First-principles data

[PET-MAD, harmonic, on a structure that the potential relaxed and DFT didn't] monoclinic SnCu2S3 [Cc, No. 9] (remark: without LO-TO splitting): highest zone-center phonon frequency = 350 cm-1
[r2SCAN+U, harmonic] ilmenite NiTiO3 [R-3] (remark: without LO-TO splitting): highest zone-center phonon frequency = 706 cm-1; vs observed: highest zone-centre phonon = 705 cm⁻¹ (powder, Raman spectroscopy)
[revTPSS] WTe2 [Pmn21] (remark: without LO-TO splitting): highest zone-center phonon frequency = 240 cm-1
[RPBE] chalcopyrite InCuS2 [I-42d, No. 122] (remark: without LO-TO splitting): highest zone-center phonon frequency = 287 cm-1; vs observed: highest zone-centre phonon = 328 cm⁻¹ (infrared spectroscopy)
[PBE] hcp Zn [P63/mmc, No. 194] (remark: without LO-TO splitting): highest zone-center phonon frequency = 132 cm-1; vs observed: highest zone-centre phonon = 4.57 THz, or 152 cm⁻¹ (hcp, 80 K, Γ3+ mode)
[PBE+D3] chalcopyrite GaAgS2 [I-42d, No. 122] (remark: without LO-TO splitting): highest zone-center phonon frequency = 356 cm-1; vs observed: highest zone-centre phonon = 368.3 cm⁻¹ (E(TO) mode)
[r2SCAN+rVV10] orthorhombic W3Al2O12 [Pbcn, No. 60] (remark: without LO-TO splitting): highest zone-center phonon frequency = 1062 cm-1
[r2SCAN, harmonic] zircon-type TbPO4 (remark: without LO-TO splitting): highest zone-center phonon frequency = 1056 cm-1; vs observed: highest zone-centre phonon = 1048 cm⁻¹ (295 K, micro-Raman)
[r2SCAN+D3] anatase (TiO2) (remark: without LO-TO splitting): highest zone-center phonon frequency = 636 cm-1; vs observed: highest zone-centre phonon = 639 cm⁻¹ (anatase, powder, Raman)
[revPBE+D3] sulvanite Cu3VS4 [P-43m] (remark: without LO-TO splitting): highest zone-center phonon frequency = 439 cm-1
[BLYP] scheelite-type BaWO4 [I41/a] (remark: without LO-TO splitting): highest zone-center phonon frequency = 887 cm-1; vs observed: highest zone-centre phonon = 926 cm⁻¹ (scheelite, single crystal, 300 K, Raman scattering)
[MS2] AlB2-type MgB2 (remark: without LO-TO splitting): highest zone-center phonon frequency = 733 cm-1
[revPBE+D3] matlockite-type BiOCl (remark: without LO-TO splitting): highest zone-center phonon frequency = 466 cm-1
[PBE0] cubic ZnTe (remark: without LO-TO splitting): highest zone-center phonon frequency = 175 cm-1; vs observed: highest zone-centre phonon = 177 cm⁻¹ (zinc blende, single crystal, 300 K, off-resonance Raman)
[r2SCAN+D3] t-Na3PS4 (remark: without LO-TO splitting): highest zone-center phonon frequency = 565 cm-1; vs observed: highest zone-centre phonon = 570 cm⁻¹ (powder, 100 K, Raman)
[r2SCAN+D4] tetragonal ErPO4 (remark: without LO-TO splitting): highest zone-center phonon frequency = 1072 cm-1; vs observed: highest zone-centre phonon = 1060 cm⁻¹ (single crystal, 295 K, polarised Raman scattering)